Simulation summary

| compound | symmetry | functional | cell volume per atom [A^3/atom] | observed |
|---|---|---|---|---|
| tetragonal perovskite KNbO3 | - | r²SCAN | 13.0 | volume = 12.98 Å³/atom (diffraction) |
| hexagonal Ge3 K2 La3 | P63/mcm, No. 193 | r²SCAN+rVV10 | 30.9 | - |
| rhombohedral Lu1 O6 Sc3 | R3, No. 146 | r²SCAN | 12.1 | - |
| tetragonal Ga5 Hf1 Ir1 | P4/mmm, No. 123 | r²SCAN | 16.9 | - |